Calculated properties

| Crystal | Space group | Method | Result | expt. |
|---|---|---|---|---|
| CuTaO3 | R-3c, No. 167 | r2SCANh | calculated smallest direct gap 1.76 eV; calculated band gap including spin-orbit coupling 1.67 eV; calculated density 8.87 g/cm^3; E_compound − E_competing phases 77 meV per atom | band gap 2.23 eV (powder, diffuse reflectance) |
| Ir2AuBe3 | P4/mmm, No. 123 | G0W0@r2SCAN | hot-electron lifetime at 2 eV (G0W0) 16.9 fs; G0W0 electron inelastic mean free path at 2 eV 9.7 nm; G0W0 electron inelastic mean free path at 5 eV 3.1 nm; G0W0 hole lifetime at 2 eV 9.7 fs; inelastic mean free path (IMFP) of 2 eV holes from G₀W₀ 4.1 nm | - |
| scheelite-type YVO4 | I41/a, No. 88 | a photodiode's simulation (drift-diffusion, with HSE06's gap and AMSET on r2SCAN's bands) | PD bandwidth 1.40 GHz; η × f_3dB 1.40 GHz; saturation current density J_sat 248.5 A/cm²; QE at 193 nm 100 % | - |
| LiAlSi | F-43m | r2SCAN | E_form -0.25 eV atom⁻¹ | - |
| BaCu2V2O8 | I-42d, No. 122 | r2SCAN+U | total magnetic moment per atom 0.00 Bohr magnetons per atom | - |
| Sr(OH)Cl | P63mc | HSE06+D3 | calculated smallest direct gap 6.73 eV; calculated density 3.24 g/cm^3; E_compound − E_competing phases -46 meV per atom | - |
| ordered Mg0.5Hg0.25Cd0.25Se | I-42m, No. 121 | r2SCAN+rVV10 | atomic volume 27.3 Å³/atom | - |
| (001)-oriented AgCd2InS4 surface | Cm, No. 8 | r2SCAN+rVV10 | γ_surf 0.53 J/m^2 | - |